First-principles data

Formula  Space group  System  experiment  Theory  Remark  Result
BaCuSi  P213, cubic  -  -  r2SCAN  -  formation enthalpy -0.35 eV/atom
monoclinic In2Ge2O7  -  -  volume 12.73 Å³/atom (300 K, diffraction)  HSE06  -  mean atomic volume 13.0 Å³/atom
Sc16MgAl47  I4/mmm, tetragonal  (213) face  -  r2SCAN  -  surface energy γ 1.61 J m-2
Sc6As5Te  C2/m, monoclinic  (131) face  -  r2SCAN  -  surface energy γ 0.66 J m-2
SrBe2N2  I4/mcm, tetragonal  -  -  HSE06  -  calculated band gap E_g 3.06 eV
Ca6Si2O  P21/c, monoclinic  interstitial carbon atom  -  a hydrogen-like model (on r²SCAN's band mass)  a hydrogen-like estimate  acceptor transition level relative to the valence band maximum 0.05 eV; depth of the deepest CTL from the closest band edge 0.19 eV
G-phase Hf6Co7Al16  -  -  -  r²SCAN+rVV10  -  G-modulus 102 GPa; Young's modulus (Y) 249 GPa
Li24Nb7WO28  P1, triclinic  -  -  r2SCAN  -  magnetic moment per atom 0.00 μB/atom
Rb2NbF6  P-3m1, trigonal  -  -  r2SCAN  -  incompressibility 30 GPa
chalcopyrite BeSnP2  -  -  -  an optimally tuned hybrid with spin-orbit coupling  -  calculated band gap E_g 1.63 eV
VIn3Al8Sb12  P1  -  -  r²SCAN+rVV10  -  incompressibility 54 GPa
Dy2FeN3  Immm, orthorhombic  -  -  r2SCAN  4f moments left out  largest atom-resolved magnetic moment 2.21 Bohr magnetons; magnetization 0.00 T; energy of the lowest non-ferromagnetic order relative to the ferromagnetic state -190 meV per magnetic atom